Calculated properties

According to PBE, HfTiGeSi3 [C2] has a smallest first-neighbour distance of germanium of 2.612 Å and a maximum distance from Ge to its first-shell neighbors of 3.322 Å.
According to r2SCAN, Ir2AgCuAl12 [P3m1] has a volume of 16.0 Å³ per atom.
According to LDA, K2SnCl6 [Fm-3m] (+1.2% uniaxial strain along [110]) has a theoretical minimum direct band gap of 2.048 eV.
At the PBEsol level, ZnCd3S4 [Cm] (+2% uniaxial strain along [001]) shows a cell parameter a of 14.92 Å, a cell parameter along the b axis of 3.983 Å, a unit-cell parameter c of 7.130 Å, a crystal density of 4.728 g cm⁻³, a mean nearest-neighbour (NN) spacing of 2.426 Å and a smallest first-neighbour distance of sulfur of 2.346 Å.
At the PET-OMat-S (machine-learned potential) level, TiFe3 [P4/mmm] shows an E_f of -0.19 eV/atom.
At the LDA level, alpha-MnAs (remark: doubtful: it includes the strain energy of another functional's geometry) shows an E_f of -0.21 eV/atom. In experiments on it, the formation enthalpy is -59 kJ/mol (single crystal, 298.15 K).
According to LAK, ZrSiGeC [R3m] has a density of states at the Fermi level of 0.263 states/eV per atom and a mean magnitude of the group velocity on the Fermi surface of 4.007 10⁵ m/s.
According to SevenNet-0 (machine-learned potential), IrNiCu2 [Cm] has a volume of 12.4 Å³ per atom.
At the LDA level, Li6BiAs [P4/mmm] shows an elastic stiffness c13 of 29.30 GPa, an elastic stiffness c33 of 60.53 GPa, an elastic stiffness c44 of 53.97 GPa, a Poisson's ratio (Hill) of 0.176, a longitudinal wave speed cL in a polycrystal of 4.383 km/s and an aggregate shear-wave velocity VS of 2.748 km/s.
According to MACE-MPA-0 (machine-learned potential), PbRuS4 [Cmmm] has a volume of 23.1 Å³ per atom.
At the PBEsol level, PbCdSnTe4 [R3m] shows a volume of 30.3 Å³ per atom.
At the PBEsol level, In2Al4NP5 [Cm] (-0.75% axial strain in the [100] direction) shows a theoretical electronic band gap of 0.00 eV.
At the PET-MAD-S 1.6+D3(BJ) (machine-learned potential) level, WMoS3Se [P3m1] (-1% biaxial strain parallel to (0001)) shows a volume of 18.2 Å³ per atom.
At the RPBE level, Pd3NiGe4 [Pm] (external pressure of 5 GPa) shows a volume of 15.7 Å³ per atom.
At the rev-vdW-DF2 level, ordered MoSe0.5Te1.5 [P3m1] (+2.4% biaxial strain parallel to (0001)) (remark: doubtful: the gap is so narrow that the bands may be inverted) shows an electron effective mass of 0.76 m_e.
According to MS2, VNbSe4 [Cmmm] has a DOS within ~0.2 eV of EF of 0.537 states/eV per atom, a spin polarization near the Fermi level of 40.48 % and a maximum spin magnetic moment on a single atom of 1.436 μ_B.
At the PET-MAD-S 1.6 (machine-learned potential) level, ordered Na0.8Li0.2Br [I4/mmm] shows a volume of 25.3 Å³ per atom.
According to PBEsol, In3GaAs2Sb2 [Cm] (+2.4% biaxial strain in the (010) plane) has a volume of 30.8 Å³ per atom.
According to PBE, Fe2MnNi [P3m1] has a volume of 10.7 Å³ per atom.
According to PBEsol, AgNaF2 [R-3m] has an elastic stiffness c11 of 68.70 GPa, an elastic stiffness c12 of 44.25 GPa, an elastic stiffness c13 of 56.56 GPa, an elastic stiffness c33 of 104.5 GPa and an elastic stiffness c44 of -1.40 GPa.
According to GFN1-xTB (tight binding), a sheet of W2S3Se (+1% biaxial strain in its plane) has a ΔE vs. the undeformed cell of 2.485 meV/atom and a mean in-plane 2D stress (positive = tensile) of 1.297 N/m.
According to r2SCAN, MnAl2O4 spinel (-2.4% biaxial strain parallel to (001)) has a maximum spin magnetic moment on a single atom of 4.431 μ_B, a ΔE vs. the undeformed cell of 9.658 meV/atom and an average of the two in-plane principal stresses (tension taken as positive) of -6.495 GPa. When unstrained MnAl2O4 (cubic, Fd-3m) is measured, the ordered moment is 3.91 μB (for Mn, 4.2 K).
At the AM05 level, zinc-blende BP shows a volume of 11.6 Å³ per atom. As measured, BP (F-43m) has a volume of 11.68 Å³/atom (diffraction).
At the PET-OMat-S (machine-learned potential) level, Ag3Cu3Sn2 [Pmm2] (-1% biaxial strain parallel to (001)) shows a ΔE vs. the undeformed cell of 0.768 meV/atom and an average of the two in-plane principal stresses (tension taken as positive) of -0.714 GPa.
At the LDA level, HfTiSe4 [C2/m] (-0.75% biaxial strain in the (001) plane) shows a DOS within ~0.2 eV of EF of 0.213 states/eV per atom.
According to PBE, Gd2O2Se [P-3m1] (-1.2% axial strain in the [0001] direction) has an electron effective mass of 1.63 m_e.
At the HSE06 level, SnGe4STe4 [R3m] shows a theoretical electronic band gap of 0.97 eV.
According to r2SCAN, ZrTiSn2S8 [P2/m] has a DOS within ~0.4 eV of EF of 0.100 states/eV per atom.
At the PBE level, ThCr2Si2-type SrPd2Sb2 [I4/mmm] shows a volume of 24.6 Å³ per atom.
At the PBEsol level, Mg6S5Se [P3m1] (+2% biaxial strain parallel to (10-10)) shows an electron effective mass of 0.24 m_e.
At the PBE level, CsCl-type SiRu [Pm-3m] shows a volume of 12.7 Å³ per atom.
According to optB88-vdW, a nanosheet of Sb2S3 (+1.5% in-plane biaxial strain) has an E_vac − E_CBM of 4.54 eV.